Benchmark for Zn(H2PO2)2·H2O (P21/c)

Volume
- calculated, DFT-r2SCAN: 10.27 Å³/atom
- lab: 10.27 Å³/atom (diffraction)